Computed values

| compound | symmetry | system | theory | remark | calculated VBM–CBM gap [eV] | experiment |
|---|---|---|---|---|---|---|
| BaCu$_2$HfSe$_4$ | I222 | - | HISS | - | 2.54 | - |
| GaAs(1 0 0) surface | P4$_2$/mnm | 10.4-Å-thick slab | DFT-HSE06 | - | 1.63 | bulk GaAs (zincblende, F-43m): band gap 1.42 eV (298 K) |
| Rb2K2BeAs2 | R-3m | - | rVV10 | - | 0.48 | - |
| ZnTe(0 1 0) surface | Pmmn | 13.2-Å-thick slab | DFT-HSE06 | - | 2.43 | bulk ZnTe (zincblende, F-43m): band gap 2.3 eV |
| AgGaS$_2$ | Pmn2$_1$ | - | MGGAC | - | 0.56 | AgGaS2 (I-42d): band gap 2.56 eV |
| CrRhAs(10-10) surface | P-62m | 5.5-Å-thick slab | PBEsol+DMFT | not the ground state | 0.00 | bulk CrRhAs (P-62m): band gap 0 eV (a metal, no gap) |
| VHfNbC$_3$ | P3m1 | - | HSE12s | - | 0.00 | - |
| Hf2TaSi2 | - | (100) film, about 14 Å thick (on the ordered crystal's own axes), with Ti for the outermost Hf | DFT-PBEsol | - | 0.00 | - |
| Y5N | R-3m | (11-20) surface, 5.2 Å film | HSEsol | - | 0.00 | - |
| NiS$_6$F$_2$ | P-1 | - | r2SCAN+rVV10 | - | 1.02 | - |
| Cu$_2$TiF$_6$ | P-31m | - | DFT-HSE06 | - | 2.43 | - |
| ordered InP$_{0.75}$As$_{0.25}$(11-20) surface | R3m | 10.5-Å-thick slab | DFT-HSE06 | - | 1.64 | - |